Calculated properties

GFN1-xTB (tight binding) run on B2NP (space group R3m), [0001] axis strained by +2.4%, remaining dimensions unchanged finished: lowest optical phonon at the zone centre (negative if imaginary) = 285.6 cm⁻¹
DFT (PBE) run on Hf2PbCaO6 (space group P4/mmm) (remark: doubtful) finished: mean electron effective mass = 0.70 electron masses
DFT (PBE) run on LiGaCl4 (space group C2/m) finished: calculated smallest direct gap = 3.227 eV
DFT (r2SCAN) run on AgFe3V4O12 (space group R-3) finished: calculated gap between filled and empty bands at the mesh's k-points, which can be wider than the band gap (0 if under 0.1 eV) = 0.00 eV
PET-OMat-S (machine-learned potential) run on ZrPbO3 (space group Amm2), (010)-plane biaxial strain: -1% finished: volume = 14.8 Å³ per atom [experiment: unstrained ZrPbO3 (Amm2): volume 14.36 Å³/atom (diffraction)]
r2SCAN+rVV10 run on GeC (space group P63/mmc) finished: volume = 16.2 Å³ per atom
HSE06@PBE run on HfZr3O8 (space group Pmm2), +6.75% shear strain between [100] and [010] finished: calculated band gap = 5.80 eV
PBE+D3(BJ) run on Ga3LuO6 (space group Cm), under biaxial strain of +2.4% in the (010) plane, other dimensions fixed finished: mean electron effective mass = 0.25 electron masses